Computed values

1. orthorhombic TaGeSi (Fdd2): MS2 (remark: doubtful: it includes the strain energy of another functional's geometry) enthalpy of formation -0.3 eV per atom
2. cubic strontium titanium oxide: DFT (LDA) mean atomic volume 12 Å³ per atom [expt.: volume = 11.91 Å³/atom (diffraction)]
3. trigonal InScO3 (P3m1), 3/3 superlattice: MACE-MPA-0 (machine-learned potential) mean atomic volume 12 Å³ per atom
4. MgCd3Se2S2 (P-42m), 2 + 2 superlattice: MACE-MPA-0 (machine-learned potential) mean atomic volume 27 Å³ per atom
5. trigonal ZrHfCN (P3m1), 1/1 superlattice: DFT-PBE mean atomic volume 12 Å³ per atom
6. monoclinic ordered SnSSe0.5Te0.5 (Pm): DFT-PBEsol enthalpy of formation -0.3 eV per atom
7. tantalum(IV) sulfide (TaS2), freestanding sheet: DFT (LDA) enthalpy of formation -1.2 eV per atom
8. alpha-magnesium sulphate: MACE-MPA-0 (machine-learned potential) mean atomic volume 11 Å³ per atom [expt.: volume = 11.03 Å³/atom (300 K, diffraction)]
9. tetragonal NbZrCN (P4/nmm), 2/2 superlattice: DFT (LDA) mean density of states in a window of roughly ±0.4 eV centred on EF 0.359 states/eV per atom
10. platinum(IV) selenide (PtSe2), freestanding sheet, bilayer, parallel stacking, Se above subsurface Se: PBE+D3(BJ) ionisation energy 4.8 eV
11. FeMoCo3Pt3 (P-4m2), 1 + 1 superlattice: DFT-PBE mean density of states in a window of roughly ±0.4 eV centred on EF 0.947 states/eV per atom, electron spin polarization in an energy window around EF -39.03 %, largest on-site spin moment 2.965 Bohr magnetons
12. tin(IV) selenide (SnSe2), freestanding sheet, bilayer, parallel stacking, Se over Se: PBE+D3(BJ) lattice parameter a 3.820 Å, average nearest-neighbor distance ⟨dNN⟩ 2.727 Å, z_max − z_min of the atomic positions 10.11 Å, vertical separation of the two layer centers 6.897 Å
13. WTe2, sheet, two layers, turned 180°, Te over W: DFT (LDA) calculated bandgap 1.0 eV
14. Bi2SeTe2, freestanding sheet: r2SCAN+D3(BJ) lattice parameter a 4.294 Å, average nearest-neighbor distance ⟨dNN⟩ 3.017 Å, z_max − z_min of the atomic positions 7.410 Å
15. molybdenum(IV) selenide (MoSe2), freestanding sheet, bilayer, one layer rotated by 180°, Se directly above Se: LDA (VWN) calculated smallest direct gap 1.571 eV
16. rhombohedral B4AsPSb2 (R3m), 2/2 superlattice: DFT-PBEsol mean atomic volume 15 Å³ per atom
17. orthorhombic ordered Si0.5Ge0.5 (Pmma), 2/2 superlattice: PET-OMat-S (machine-learned potential) mean atomic volume 22 Å³ per atom
18. GeSb2Se4, sheet: PET-MAD-S 1.6 (machine-learned potential) (remark: doubtful: it includes the strain energy of another functional's geometry) enthalpy of formation -0.2 eV per atom
19. tetragonal Hf4CN (P-42_1m), 2/2 superlattice: DFT-PBE enthalpy of formation -1.0 eV per atom
20. tetragonal ordered PbHf0.5Zr0.5O3 (P4mm), 1/1 superlattice: HSE06@PBE calculated bandgap 3.2 eV
21. HfSTe, freestanding sheet: rSCAN work function Φ 4.8 eV
22. BiSbSe3, sheet, two layers, parallel, Se over a deeper Se: DFT-r2SCAN (remark: doubtful) ionisation energy 5.6 eV
23. tetragonal WTiO4 (P-42_1m), 2/2 superlattice: PBE+D3(BJ)-ATM mean atomic volume 11 Å³ per atom
24. rhombohedral Hf3CN (R-3): DFT-PBE enthalpy of formation -1.1 eV per atom
25. monoclinic ordered Si0.5Ge0.5Te0.5S1.5 (P2), 2/2 superlattice: DFT-PBE mass per unit volume 3.256 g/cm^3, average nearest-neighbor distance ⟨dNN⟩ 2.248 Å, lattice parameter a 6.188 Å, b-axis lattice constant 5.803 Å, unit-cell parameter c 9.251 Å, conventional-cell β 95.02 °
26. PtSSe, freestanding sheet: rSCAN (remark: doubtful) ionisation energy 6.7 eV
27. NiClBr, sheet, two layers, turned 180°, Cl over Br: DFT (LDA) magnetization M 0.7 μB/atom
28. rhombohedral Mg3S2Se (R3): DFT-PBEsol electron effective mass m* 0.23 mₑ
29. fluorite-type nickel disilicide: GFN1-xTB (tight binding) mean atomic volume 15 Å³ per atom [expt.: volume = 13.17 Å³/atom (diffraction)]
30. indium(II) selenide (InSe), freestanding sheet, bilayer, one layer rotated by 180°, Se directly above Se: PBE+D3(BJ) CBM depth below vacuum 4.5 eV
31. WSeTe, sheet, two layers, parallel, Te over W: DFT-HSE06 (remark: doubtful) ionisation energy 5.6 eV
32. monoclinic ZrHfLaCsO6 (Cm), 1/1 superlattice: DFT-PBE average nearest-neighbor distance around Zr (CN = 6) 2.122 Å, average nearest-neighbor distance around Hf (CN = 6) 2.114 Å